Simulation summary

Within DFT (r2SCAN), ordered LaP0.25As0.25Sb0.5 (No. 10) (uniaxial strain ε = +0.5% along [001]) is found to have a lattice constant a of 7.738 Å, a lattice constant b of 4.470 Å, a lattice constant c of 7.848 Å, a density of 5.867 g/cm³, a mean distance to the nearest neighbour of 3.134 Å and a shortest distance from As to its first shell of neighbours of 3.113 Å. Within hybrid DFT (HSE06), BeHSbSr (No. 156) (uniaxial strain ε = -1.5% along [0001]) is found to have a lattice constant a of 4.233 Å, a lattice constant c of 4.845 Å, a density of 4.846 g/cm³, a mean distance to the nearest neighbour of 1.978 Å, a shortest distance from Sr to its first shell of neighbours of 2.489 Å and a longest distance from Sr to its first shell of neighbours of 2.489 Å. MnGa2Se4 (I-4) (-1.2% biaxial strain in the (001) plane) was studied in hybrid DFT (HSE06), where its lattice constant a equals 5.679 Å, its lattice constant c equals 10.99 Å, its density equals 4.782 g/cm³, its mean distance to the nearest neighbour equals 2.441 Å, its shortest distance from Se to its first shell of neighbours equals 2.421 Å and its longest distance from Se to its first shell of neighbours equals 2.560 Å. When unstrained MnGa2Se4 (defect chalcopyrite, I-4) is measured, a = 5.677, c = 10.761 Å. antimony sulfobromide (SbSBr) (No. 12) was studied in r2SCAN+D3(BJ), where its lattice constant a equals 12.08 Å, its lattice constant b equals 3.941 Å, its lattice constant c equals 8.597 Å, its density equals 4.761 g/cm³, its mean distance to the nearest neighbour equals 2.632 Å and its mean distance from Sb to its 5 nearest neighbours equals 2.736 Å. In experiments on SbSBr (Pnma), the density is 4.94 g/cm³ (298 K, X-ray). Within DFT (r2SCAN), Cd2PbSeTe2 (No. 8) is found to have a lattice constant a of 15.44 Å, a lattice constant b of 4.539 Å, a lattice constant c of 6.642 Å, a density of 5.830 g/cm³, a mean distance to the nearest neighbour of 2.783 Å and a β of the conventional cell of 110.3 °. Ag2BGaSSe3 (No. 1) (ε_biax = +2% in the (001) plane) was studied in DFT (r2SCAN), where its lattice constant a equals 5.844 Å, its lattice constant b equals 6.026 Å, its lattice constant c equals 6.380 Å, its density equals 5.536 g/cm³, its mean distance to the nearest neighbour equals 2.196 Å and its shortest distance from Ag to its first shell of neighbours equals 2.502 Å. Within DFT (r2SCAN), ordered Sn0.625Si0.375 (No. 8) is found to have a lattice constant a of 14.42 Å, a lattice constant b of 4.344 Å, a lattice constant c of 7.542 Å, a density of 4.836 g/cm³, a mean distance to the nearest neighbour of 2.626 Å and a β of the conventional cell of 99.95 °. Within DFT (r2SCAN), Al2AsIn4Sb5 (No. 156) (ε_biax = -2% in the (0001) plane) is found to have a lattice constant a of 4.406 Å, a lattice constant c of 22.25 Å, a density of 5.313 g/cm³, a mean distance to the nearest neighbour of 2.689 Å, a shortest distance from As to its first shell of neighbours of 2.637 Å and a longest distance from As to its first shell of neighbours of 2.679 Å. Cs2F5Mo (No. 123) (ε_biax = -1.5% in the (001) plane) was studied in hybrid DFT (HSE06) (remark: not the ground state), where its lattice constant a equals 6.655 Å, its lattice constant c equals 4.180 Å, its density equals 4.098 g/cm³, its mean distance to the nearest neighbour equals 2.321 Å, its shortest distance from F to its first shell of neighbours equals 2.031 Å and its longest distance from F to its first shell of neighbours equals 2.090 Å. In6O12W (No. 148) (ε_biax = -3% in the (0001) plane) was studied in DFT (r2SCAN), where its lattice constant a equals 9.232 Å, its lattice constant c equals 9.211 Å, its density equals 7.801 g/cm³, its mean distance to the nearest neighbour equals 1.990 Å, its shortest distance from W to its first shell of neighbours equals 1.918 Å and its longest distance from W to its first shell of neighbours equals 1.918 Å. Experimentally, unstrained In6O12W (rhombohedral, R-3) has a = 9.48, c = 8.941 Å (powder, X-ray diffraction). Within DFT (r2SCAN), O12Sc6Ta (No. 148) is found to have a lattice constant a of 9.285 Å, a lattice constant c of 8.726 Å, a density of 4.914 g/cm³, a mean distance to the nearest neighbour of 2.023 Å and a mean distance from Sc to its 6 nearest neighbours of 2.127 Å. Within DFT (r2SCAN), CuO4Sr2Zn (No. 123) (ε_biax = -1% in the (001) plane) is found to have a lattice constant a of 3.739 Å, a lattice constant c of 8.932 Å, a density of 4.896 g/cm³, a mean distance to the nearest neighbour of 1.996 Å, a shortest distance from Zn to its first shell of neighbours of 1.752 Å and a longest distance from Zn to its first shell of neighbours of 1.752 Å. K2O8PbSe2 (No. 166) was studied in DFT (r2SCAN), where its lattice constant a equals 5.699 Å, its lattice constant c equals 21.15 Å, its density equals 4.784 g/cm³, its mean distance to the nearest neighbour equals 1.874 Å, its shortest distance from O to its first shell of neighbours equals 1.637 Å and its longest distance from O to its first shell of neighbours equals 1.653 Å. In the lab, it shows a = 5.706, c = 21.134 Å (298 K, powder X-ray diffraction). Within DFT (r2SCAN), ordered Ba0.5Sr0.5MgSi0.75Ge0.25 (No. 107) is found to have a lattice constant a of 6.506 Å, a lattice constant c of 15.47 Å, a density of 3.571 g/cm³ and a mean distance to the nearest neighbour of 3.004 Å. Within DFT-PBEsol, LaRbSe2 (No. 166) is found to have a lattice constant a of 4.411 Å, a lattice constant c of 23.52 Å, a density of 4.806 g/cm³ and a mean distance to the nearest neighbour of 3.115 Å. In experiments on it, a = 4.431, c = 23.71 Å (153 K, X-ray diffraction). Within DFT (r2SCAN), ε-Ag3Sn (No. 59) (uniaxial strain ε = -1.5% along [010]) (remark: doubtful: the k-mesh, or the interpolation on it, may be too coarse) is found to have a lattice constant a of 4.839 Å, a lattice constant b of 5.915 Å and a lattice constant c of 5.238 Å. In the lab, Ag3Sn (Pmmn) shows a = 2.99, c = 4.81 Å (on the paper's own axes). Within DFT (r2SCAN), Co2NiRu2 (No. 10) (ε_biax = -1% in the (001) plane) is found to have a lattice constant a of 4.471 Å, a lattice constant b of 2.579 Å, a lattice constant c of 10.47 Å, a density of 10.52 g/cm³, a mean distance to the nearest neighbour of 2.504 Å and a shortest distance from Co to its first shell of neighbours of 2.438 Å. Within r2SCAN+D3(BJ), Hf2PtSe3Te3 (No. 8) (uniaxial strain ε = -3% along [010]) is found to have a lattice constant a of 14.61 Å, a lattice constant b of 3.754 Å, a lattice constant c of 9.124 Å, a density of 8.170 g/cm³, a mean distance to the nearest neighbour of 2.642 Å and a shortest distance from Te to its first shell of neighbours of 2.683 Å. PSc4Se3 (No. 221) (ε_biax = +1% in the (111) plane) was studied in DFT (r2SCAN), where its lattice constant a equals 5.439 Å, its density equals 4.622 g/cm³, its mean distance to the nearest neighbour equals 2.719 Å, its shortest distance from Se to its first shell of neighbours equals 2.719 Å, its longest distance from Se to its first shell of neighbours equals 2.719 Å and its strain normal to the (111) plane equals -0.881 %. Within DFT (r2SCAN), D022-Mn3Ga (I4/mmm) (+1% uniaxial strain along [001]) is found to have a lattice constant a of 3.806 Å, a lattice constant c of 7.385 Å, a density of 7.281 g/cm³, a mean distance to the nearest neighbour of 2.651 Å, a shortest distance from Ga to its first shell of neighbours of 2.651 Å and a longest distance from Ga to its first shell of neighbours of 2.691 Å. In the lab, unstrained Mn3Ga (I4/mmm) shows a = 3.909, c = 7.098 Å (300 K, powder XRD). In the lab, unstrained Mn3Ga (tetragonal, I4/mmm) shows a density of 7184 kg/m³ (300 K, from X-ray cell). Within hybrid DFT (HSE06), lanthanum aluminate (LaAlO3) (No. 74) is found to have a lattice constant a of 5.344 Å, a lattice constant b of 7.549 Å, a lattice constant c of 5.365 Å, a density of 6.563 g/cm³ and a mean distance to the nearest neighbour of 2.013 Å. When LaAlO3 (perovskite, R-3c) is measured, the density is 6.532 g/cm³ (from unit-cell volume). titanite-type CaGe2O5 (No. 15) (ε_biax = -1% in the (001) plane) was studied in DFT (r2SCAN), where its lattice constant a equals 6.493 Å, its lattice constant b equals 8.699 Å, its lattice constant c equals 6.897 Å, its density equals 4.899 g/cm³, its mean distance to the nearest neighbour equals 1.833 Å and its shortest distance from Ca to its first shell of neighbours equals 2.271 Å. As measured, unstrained CaGe2O5 (phase not stated) has a density of 4.86 g/cm³. Within DFT (r2SCAN), Ca5P8 (No. 12) is found to have a lattice constant a of 6.912 Å, a lattice constant b of 11.90 Å, a lattice constant c of 7.487 Å, a density of 2.545 g/cm³, a mean distance to the nearest neighbour of 2.450 Å and a β of the conventional cell of 108.2 °. Experiment gives Ca5P8 (C2/m) a = 6.899, b = 11.883 Å (experimental cell quoted from ICSD 74854, on the paper's own axes). SnSiO4 (Cmmm) (+1% uniaxial strain along [001]) was studied in DFT (r2SCAN), where its lattice constant a equals 6.227 Å, its lattice constant b equals 6.417 Å, its lattice constant c equals 2.980 Å, its density equals 5.880 g/cm³, its mean distance to the nearest neighbour equals 1.836 Å and its shortest distance from O to its first shell of neighbours equals 1.746 Å.